compound & space group & case & experiment & theory & result \\
\hline
gadolinium aluminum silicide (GdAl2Si2) & P-3m1, No. 164 & - & a = 4.194, c = 6.651 Å (diffraction) & PBEsol & lattice constant a 4.174 Å; lattice constant c 6.566 Å \\
cesium yttrium cadmium bromide (CsYCdBr6) & P312, No. 149 & (11-20) slab, slab thickness = 7.2 Å & - & HSE06 & ionization energy 7.49 eV \\
beta-FeSi2 & - & vanadium atom occupying a Fe lattice site (site 2 of 2), site fraction 1/16 & - & PBEsol+DMFT & largest lasting moment of a d shell in the paramagnet 0.339 μB; largest instantaneous moment of a d shell 1.737 μB \\
intermetallic TaWMo14 & P4/mmm, No. 123 & - & - & r²SCAN & lattice constant a 6.318 Å; lattice constant c 6.319 Å \\
(010)-oriented intermetallic Co6Ga5Al surface & Cmmm, No. 65 & slab thickness = 18.1 Å & - & PBEsol & surface energy 1.73 J/m² \\
MgO2 & Pa-3 & Ni substituting for Mg, 1 in 16 & MgO2 (Pa-3): optical gap 4.41 eV (nanostructure, UV-Vis absorption) & r²SCAN & calculated widest gap near the Fermi level 3.198 eV; calculated gap between filled and empty levels 3.198 eV \\
(110)-oriented intermetallic MnIr2Al3 surface & P4/mmm, No. 123 & slab thickness = 8.3 Å & - & r2SCAN+rVV10 & work function 4.91 eV \\
intermetallic Ba3Sr5Ca2Zn2 & Imm2, No. 44 & - & - & r2SCAN+SOC & volume 46.8 Å³ per atom \\